Simulation summary

NaNCO (space group R3m); revPBE; E_f -0.9 eV per atom [experiment: formation enthalpy = -405 kJ/mol, or -1.05 eV/atom (298.15 K, critically evaluated thermochemical data)]
half-Heusler lithium zinc phosphide, pressure: 8 GPa; DFT-PBEsol; atomic volume 14 Å³/atom [experiment: LiZnP (F-43m) at ambient pressure: volume = 16.08 Å³/atom (diffraction)]
wurtzite SiGe (space group P63mc); DFT (LDA); atomic volume 21 Å³/atom
T2-MgAl2C2, -1.6% biaxial strain parallel to (11-20); SCAN; effective mass of electrons 0.36 m0